Computed values

* Pd6AlIn (space group Fm-3m): HSE Poisson's ratio (Voigt–Reuss–Hill average) 0.404, longitudinal wave velocity of the polycrystalline aggregate 4.413 km s⁻¹, transverse wave speed c_T in a polycrystalline solid 1.768 km s⁻¹, Debye temperature from elastic constants 240.1 K
* AlFe₆Ge (space group P4/mmm), Si-for-Ge substitution, site fraction 1/4: PBEsol+DMFT largest local d moment surviving at long times in the paramagnet 1.695 μ_B, instantaneous d-shell moment (maximum over sites) 2.275 μ_B
* In₄NiPd (space group Fmmm): GGA-PBEsol near-Fermi-level density of states (DOS, window half-width ≈ 0.4 eV) 0.463 states/eV per atom
* Ga₂MnTa (space group P4/mmm), neutral antisite Ga on the Mn sublattice, 32-atom simulation cell: GGA-PBEsol near-Fermi-level density of states (DOS, window half-width ≈ 0.4 eV) 0.518 states/eV per atom, spin polarization around the Fermi energy -7.11 %, total spin magnetic moment of the cell 17.82 μ_B, max. atomic spin moment m_s 2.740 μ_B
* (100) Cu₆MnPt₂ surface (space group C2/m), 10.5 Å slab: HSEsol (remark: not the ground state) vacuum work function 4.20 eV
* (110) FeSi₂ surface (space group Fm3̄m), 7.6 Å slab: r²SCAN+rVV10 near-Fermi-level density of states (DOS, window half-width ≈ 0.2 eV) 0.667 states/eV per atom
* MoNbS₈W₂ (space group Pmm2), Ta-for-W substitution (site 2 of 2), site fraction 1/4: PET-OMat-S (machine-learned potential) (remark: doubtful: it includes the strain energy of another functional's geometry) ΔE_sub -0.89 eV
* HfIr₂Sc₂ (space group P3̄m1): HSE calculated energy band gap 0.00 eV
* L12 AgPt₃, Sn-for-Ag substitution, site fraction 1/8: r²SCAN near-Fermi-level density of states (DOS, window half-width ≈ 0.4 eV) 0.796 states/eV per atom
* FeSn2 (space group Fmmm): r²SCAN cell parameter a 5.322 Å, cell parameter along the b axis 9.298 Å, unit-cell edge length c 9.326 Å
* Pt3In2 (space group P63/mmc), Lu substituting for In (site 1 of 3), 1 in 16: vdW-DF-cx (remark: doubtful: it includes the strain energy of another functional's geometry) ΔE_sub -1.70 eV
* (101) Bi₄Ti surface (space group P4/mcc), 8.9 Å slab: r²SCAN vacuum work function 4.18 eV
* I₂S₂Ti (space group P1̄), 2D form, 1L nanosheet: HSE06+D3 mean nearest-neighbour (NN) spacing 2.422 Å, thickness between the outermost atoms 3.810 Å, cell parameter a 7.085 Å, cell parameter along the b axis 11.82 Å
* (112̄0) IrNaS₂ surface (space group P3̄m1), 5.4 Å slab: r²SCAN mean nearest-neighbour (NN) spacing 2.420 Å, separation of the film's two opposite outermost atomic planes 3.970 Å, minimum nearest-neighbour distance 2.271 Å
* CoO₂ (space group R3̄m), 2D form, 1L nanosheet: rVV10 net spin moment 0.33 μB/atom
* ScHf4N5 (space group R-3m), neutral N vacancy (site 2 of 3), 30-atom cell: HSE near-Fermi-level density of states (DOS, window half-width ≈ 0.4 eV) 0.238 states/eV per atom
* Ti2Nb2In, (010) film, about 11 Å thick (on the ordered crystal's own axes), with Ga for the outermost In: r²SCAN (remark: doubtful: the cells may be in different spin or electronic states, so their differences needn't come from the stated change) near-Fermi-level density of states (DOS, window half-width ≈ 0.2 eV) 0.914 states/eV per atom
* (100) GaNbZn surface (space group P4/nmm), 3.7 Å slab: optB88-vdW (remark: doubtful) vacuum work function 3.99 eV
* (112̄0) OZr₂ surface (space group P3̄m1), 8.2 Å slab: MS-PBEl vacuum work function 2.79 eV
* (110) TaZn₄Zr₅ surface (space group P4/mmm), 4.7 Å slab: r²SCAN (remark: doubtful) near-Fermi-level density of states (DOS, window half-width ≈ 0.2 eV) 1.174 states/eV per atom
* Ca3Pd4Sn2 (space group C2/m), (010) surface, 4.5 Å film: GGA-PBEsol γ_surf 0.97 J/m2
* Ag₆CaSr₂, film with its surfaces parallel to the (101̄0) planes, approximately 7 Å in thickness, {11-20}-oriented in the parent hexagonal frame, cadmium in place of the outermost silver: r²SCAN (remark: doubtful) near-Fermi-level density of states (DOS, window half-width ≈ 0.2 eV) 0.720 states/eV per atom
* Mg3CdTa2Pd18 (space group I4mm): r²SCAN+D3(BJ)-ATM near-Fermi-level density of states (DOS, window half-width ≈ 0.4 eV) 0.648 states/eV per atom
* FrHPo (space group Amm2): PBE0 (remark: doubtful: the k-mesh, or the interpolation on it, may be too coarse) calculated maximum gap around the Fermi energy 0.842 eV, calculated energy gap between occupied and unoccupied states 0.842 eV
* (100) BaCoGe₂Rh surface (space group I4̄m2), 4.1 Å slab: r²SCAN vacuum work function 4.40 eV
* Mg3Au2In (space group P4/mmm), (101) surface, 6.3 Å film: GGA-PBEsol γ_surf 1.00 J/m2
* CrF₆MgRb (space group P312): GGA-PBEsol net spin moment 0.33 μB/atom
* (110) BaCaZn surface (space group P4/nmm), 5.4 Å slab: r²SCAN+SOC (remark: doubtful: it includes the strain energy of another functional's geometry) γ_surf 0.46 J/m2
* CCaLa₂Sn (space group P2/m), Ga-for-Sn substitution, site fraction 1/6: LDA near-Fermi-level density of states (DOS, window half-width ≈ 0.4 eV) 0.500 states/eV per atom
* gray As (space group R3̄m), 2D form, N = 2 layers: HSE06+D3(BJ) calculated min. direct gap 2.265 eV [experiment: bulk As (Cmce): band gap = 0.29 eV (quoted from a scanning tunnelling study)]
* AuS₂Sb (space group P1̄), Hf-for-Sb substitution, site fraction 1/8: r²SCAN (remark: doubtful: it includes the strain energy of another functional's geometry) ΔE_sub -2.52 eV
* Pb₂S₃Sn, film with its surfaces parallel to the (100) planes, t_film ≈ 8 Å, surface ∥ parent {110}_cubic, outermost Pb → Zn: HISS+SOC calculated energy band gap 1.45 eV